Computed values

Within PBE+U, NiTeO4 (space group I41md) is found to have a max. atomic moment of 1.70 μB, a μ$_{0M}$ of 0.00 T, a magnitude of the spin polarization at the Fermi level of 0.0 % and an E(lowest non-FM order) − E(FM) of -18 meV per magnetic atom.
triclinic diarsenic tetraiodide (space group No. 2) was studied in r2SCAN+D4, where its ρ equals 4.62 g/cm³ and its energy relative to competing phases equals 10 meV/atom.
Within r2SCAN, hexagonal MnNiSb (space group No. 194) is found to have a max. atomic moment of 3.81 μB, a μ$_{0M}$ of 0.95 T, a magnitude of the spin polarization at the Fermi level of 37 % and an E(lowest non-FM order) − E(FM) of 5 meV per magnetic atom. Experiment gives MnNiSb (C1_b half-Heusler, F-43m) a saturation magnetisation of 0.842 T. Experiment gives MnNiSb (F-43m) an ordered moment of 3.85 μB (for Mn, XMCD sum rules).
Within r2SCAN, tetragonal LiCuO (space group No. 139) is found to have an E$_f$ of -1.3 eV atom⁻¹. In experiments on it, the formation enthalpy is -391.9 kJ/mol (powder, 298 K, oxide melt drop solution calorimetry).
rhombohedral NiCoO$_3$ (space group No. 146) was studied in HSE06, where its calculated bandgap energy equals 1.2 eV.
Within PBE+D3, monoclinic (HClO)$_2$(Cl$_2$) (space group No. 14) is found to have a net magnetic moment μ of 0.0 μB/atom.
tetragonal NaAcCl$_4$ (space group No. 88) was studied in PBE, where its ρ equals 3.68 g/cm³, its energy relative to competing phases equals 14 meV/atom and its E$_{coh}$ per atom equals 4.04 eV atom⁻¹.
Within PBEsol, trigonal sodium scandium tetrafluoride (space group No. 143) is found to have a ρ of 3.78 g/cm³.
monoclinic Li$_3$Mn$_7$Cu$_3$P$_7$ (space group No. 8) was studied in r2SCAN, where its E$_f$ equals -0.5 eV atom⁻¹.
Na2C2O4(CO3) (space group P21/m) was studied in r2SCAN, where its E$_f$ equals -1.6 eV atom⁻¹.
Within r2SCAN+D4, monoclinic (N$_2$H$_4$)(As$_4$S$_4$) (space group No. 5) is found to have a ρ of 2.92 g/cm³ and an energy relative to competing phases of 103 meV/atom.
tetragonal PbBiO$_2$F (space group No. 129) was studied in optB86b-vdW, where its ρ equals 9.00 g/cm³.
orthorhombic K$_2$AgVS$_4$ (space group No. 70) was studied in PBE, where its volume equals 27 Å^3/atom. Experimentally, K2AgVS4 (Fddd) has a volume of 26.18 Å³/atom (diffraction).
Within r2SCAN+U, orthorhombic Mn$_2$FeO$_3$ (space group No. 71) is found to have a max. atomic moment of 4.22 μB, a μ$_{0M}$ of 0.00 T and an E(lowest non-FM order) − E(FM) of -62 meV per magnetic atom.
Within r2SCAN+U, Pb4MnO5 (space group P21/m) is found to have a volume of 22 Å^3/atom.
Within r2SCAN+rVV10, PbSnTa2O8 (space group Cc) (no spin) is found to have an E$_f$ of -2.5 eV atom⁻¹.